{"formula": "Rb3TbI6", "sg": "C2", "xc": "DFT-HSE06", "remark": "4f levels left out", "calculated direct band gap [eV]": 4.67}
{"formula": "MnCrTe2I", "sg": "Pnma", "xc": "r²SCAN+rVV10", "formation energy [eV per atom]": -0.52}
{"formula": "In(OH)3·H2O", "sg": "Pc", "xc": "DFT-HSE06", "calculated direct band gap [eV]": 5.18}
{"formula": "K3SbSe3", "sg": "R3m", "xc": "DFT-HSE06", "calculated band gap [eV]": 2.96}
{"formula": "K2PtI5", "sg": "P4/m", "xc": "r²SCAN+rVV10", "ρ [g/cc]": 4.58, "formation energy ΔEcp relative to the most competing phases [meV per atom]": 55, "cohesion energy [eV per atom]": 2.80}
{"formula": "cubic spinel CdIn2O4", "experimental value": "density 6.92 g/cm³ (spinel, powder)", "xc": "r²SCAN+rVV10", "ρ [g/cc]": 6.99, "formation energy ΔEcp relative to the most competing phases [meV per atom]": -7, "cohesion energy [eV per atom]": 4.32}
{"formula": "Th3Ni3Bi4", "sg": "I-43d", "xc": "r²SCAN+rVV10", "net spin moment [Bohr magnetons per atom]": 0.00}
{"formula": "CsCl-type AgCl", "experimental value": "AgCl (Fm-3m): volume 21.33 Å³/atom (diffraction)", "xc": "DFT-HSE06", "atomic volume [Å^3/atom]": 20.1}
{"formula": "LuYOs6B4", "sg": "P6/mmm", "xc": "DFT-r2SCAN", "net spin moment [Bohr magnetons per atom]": 0.00}
{"formula": "PdAl2S4", "sg": "P2_1/c", "xc": "r²SCAN+rVV10", "calculated direct band gap [eV]": 1.98}
{"formula": "Cu2NbPN4", "sg": "Pc", "xc": "DFT-HSE06", "calculated band gap [eV]": 2.20}
{"formula": "U9C3P2S4", "sg": "P31m", "xc": "DFT-r2SCAN", "remark": "the magnetic order is undecided", "net spin moment [Bohr magnetons per atom]": 0.39}